DFT results

SrZnNF (P4/nmm, tetragonal) was studied in DFT (PBE), where its mean electronic relative permittivity equals 5.452 and its long-wavelength refractive index (mean over directions) equals 2.335.

Sc4InAlN6 (C2/m, monoclinic) (+2% [001] uniaxial strain) was studied in DFT (PBE) (remark: doubtful), where its mean electronic relative permittivity equals 9.243 and its long-wavelength refractive index (mean over directions) equals 3.040.

Within DFT (PBEsol), MgZnTe2 (R3m, rhombohedral) (remark: doubtful) is found to have a mean electronic relative permittivity of 7.287 and a long-wavelength refractive index (mean over directions) of 2.700.

ScInN2 (P-3m1, trigonal) (-1.2% [0001] uniaxial strain) was studied in DFT (PBE) (remark: doubtful), where its mean electronic relative permittivity equals 10.19 and its long-wavelength refractive index (mean over directions) equals 3.192.

MgS2 (R-3m) (+3% shear strain between [0001] and [1-100]) was studied in DFT (PBEsol) (remark: doubtful), where its mean electronic relative permittivity equals 6.281 and its long-wavelength refractive index (mean over directions) equals 2.506.

Within PBE+D3(BJ), Sn4Se5S3 (Cm, monoclinic) (uniaxial strain ∥ [001]: +4.5%, transverse dimensions constant) (remark: doubtful) is found to have a mean electronic relative permittivity of 9.516 and a long-wavelength refractive index (mean over directions) of 3.085.

zinc indium selenide (I-4, tetragonal) (+1.5% (001) biaxial strain) was studied in DFT (PBEsol) (remark: doubtful), where its mean electronic relative permittivity equals 8.168 and its long-wavelength refractive index (mean over directions) equals 2.858. Experiment gives ZnIn2Se4 (I-4) an electronic permittivity of 6.84 (film, nanostructure, transmittance and reflectance).

Within DFT (PBE), CdZnSSe (Pmm2, orthorhombic) (remark: doubtful) is found to have a mean electronic relative permittivity of 6.955 and a long-wavelength refractive index (mean over directions) of 2.637.

Within PW91, strontium hydride fluoride (F-43m, cubic) (in the BaHF lattice) is found to have a mean electronic relative permittivity of 2.623, a long-wavelength refractive index (mean over directions) of 1.619 and a birefringence (extraordinary less ordinary index) of 0.000.

Within DFT (PBEsol), MgCd2SeTe2 (Cm) (+3% uniaxial strain along [010]) (remark: doubtful) is found to have a mean electronic relative permittivity of 7.369 and a long-wavelength refractive index (mean over directions) of 2.715.

Within DFT-LDA, B2 cesium chloride (+1% (001) biaxial strain) is found to have a mean electronic relative permittivity of 3.141. Experiment gives unstrained CsCl (Pm-3m) an electronic permittivity of 2.62 (square of refractive index).

Within DFT (PBE), Ba2ZrTiO6 (Fm-3m, cubic) (pressurized to 5 GPa) is found to have a mean electronic relative permittivity of 5.611, a long-wavelength refractive index (mean over directions) of 2.369 and a birefringence (extraordinary less ordinary index) of 0.000.

Within DFT (PBEsol), wurtzite zinc telluride (remark: doubtful) is found to have a mean electronic relative permittivity of 8.794 and a long-wavelength refractive index (mean over directions) of 2.965. In experiments on ZnTe (F-43m), the electronic permittivity is 7.28. In experiments on ZnTe (cubic, point group -43m, F-43m), the refractive index is 3.01 (single crystal, at 616 nm).

Within DFT (PBE), MgHgS2 (R3m, rhombohedral) (remark: doubtful) is found to have a mean electronic relative permittivity of 6.770 and a long-wavelength refractive index (mean over directions) of 2.602.

ZnHF (F-43m, cubic) was studied in PW91, where its mean electronic relative permittivity equals 5.078, its long-wavelength refractive index (mean over directions) equals 2.253 and its birefringence (extraordinary less ordinary index) equals 0.000.

Within DFT (PBEsol), diindium pentatelluride (I4/m, tetragonal) (remark: doubtful) is found to have a mean electronic relative permittivity of 16.22 and a long-wavelength refractive index (mean over directions) of 4.028.

Within DFT (PBE), A-lanthana is found to have a mean electronic relative permittivity of 4.792. In the lab, it shows an electronic permittivity of 4 (refractive index squared).

Within DFT (PBEsol), Ba2CaTeO6 (Fm-3m) (at 3 GPa) is found to have a mean electronic relative permittivity of 4.021 and a lowest optical phonon at the zone centre (negative if imaginary) of -52.35 cm⁻¹.

Within PBEsol+D3(BJ), lithium borocarbide (P63/mmc, hexagonal) is found to have a mean electronic relative permittivity of 11.84 and a long-wavelength refractive index (mean over directions) of 3.441.

lithium hydride (Fm-3m, cubic) (-1.6% [111] uniaxial strain) was studied in DFT (PBEsol), where its mean electronic relative permittivity equals 4.747, its long-wavelength refractive index (mean over directions) equals 2.179, its birefringence (extraordinary less ordinary index) equals 0.001 and its lowest optical phonon at the zone centre (negative if imaginary) equals 633.0 cm⁻¹. Experimentally, unstrained LiH (Fm-3m) has an electronic permittivity of 3.61 and a refractive index of 1.9847 (at 589.2 nm, 298 K, prism refraction).

CsAuSe (Cmcm, orthorhombic) was studied in DFT (PBE), where its mean electronic relative permittivity equals 4.311 and its long-wavelength refractive index (mean over directions) equals 2.076.

Within DFT (PBEsol), wurtzite cadmium sulphide (P63mc, hexagonal) (uniaxial strain ∥ [11-20]: -2.4%, transverse dimensions constant) (remark: doubtful) is found to have a mean electronic relative permittivity of 6.260 and a long-wavelength refractive index (mean over directions) of 2.502. Measurements on unstrained CdS (P63mc) find an electronic permittivity of 5.26. Measurements on unstrained CdS (greenockite, P63mc) find a refractive index of 2.5.

Within DFT (PBE), HZO (P-4m2, tetragonal) is found to have a mean electronic relative permittivity of 5.237 and a lowest optical phonon at the zone centre (negative if imaginary) of 66.92 cm⁻¹.

indium tantalate (Cmmm, orthorhombic) was studied in DFT (PBE), where its mean electronic relative permittivity equals 5.011, its long-wavelength refractive index (mean over directions) equals 2.239 and its lowest optical phonon at the zone centre (negative if imaginary) equals -39.58 cm⁻¹.

Within PBE+D3, rock-salt LiCl (Fm-3m) is found to have a mean electronic relative permittivity of 2.948, a long-wavelength refractive index (mean over directions) of 1.717 and a birefringence (extraordinary less ordinary index) of 0.000. In the lab, LiCl (Fm-3m) shows an electronic permittivity of 2.68 and a refractive index of 1.662 (at 589.3 nm, immersion method).

thortveitite-type magnesium pyroarsenate (+1.6% [100] uniaxial strain) was studied in DFT (PBEsol), where its mean electronic relative permittivity equals 3.247 and its long-wavelength refractive index (mean over directions) equals 1.802.

chalcopyrite AgGaS2 (I-42d) was studied in r2SCAN meta-GGA, where its mean electronic relative permittivity equals 6.441 and its long-wavelength refractive index (mean over directions) equals 2.538. Measurements on AgGaS2 (I-42d) find an electronic permittivity of 5.7 (optical reflectivity) and a refractive index of 2.4 (chalcopyrite).

NaCu3O2 (R-3m) (at 10 GPa) was studied in PBEsol+D3(BJ), where its mean electronic relative permittivity equals 6.618.

δ-gallium selenide (biaxially strained by +2.4% in the (0001) plane, cell otherwise fixed) was studied in r2SCAN+D3(BJ)-ATM (remark: doubtful), where its mean electronic relative permittivity equals 6.715 and its long-wavelength refractive index (mean over directions) equals 2.591. Experimentally, unstrained GaSe (phase not stated) has an electronic permittivity of 7 (single crystal, optical dielectric constant) and a refractive index of 2.75 (single crystal, at 1547 nm).

Within DFT (PBE), rock salt strontium selenide (Fm-3m, cubic) is found to have a mean electronic relative permittivity of 5.183, a long-wavelength refractive index (mean over directions) of 2.277 and a birefringence (extraordinary less ordinary index) of 0.000. Experiment gives it an electronic permittivity of 4.8 (rock-salt) and a refractive index of 2.22 (at 589 nm).

Within DFT (PBEsol), In2ScAlN4 (Pm, monoclinic) (remark: doubtful) is found to have a mean electronic relative permittivity of 7.038.

HfTiO4 (I41/amd) was studied in PBE+D3(BJ)-ATM, where its mean electronic relative permittivity equals 4.977, its long-wavelength refractive index (mean over directions) equals 2.231 and its birefringence (extraordinary less ordinary index) equals 0.190. When HfTiO4 (orthorhombic, Pbcn) is measured, the refractive index is 2.08 (film, at 550 nm, as deposited, XPS Hf:Ti 0.48:0.52).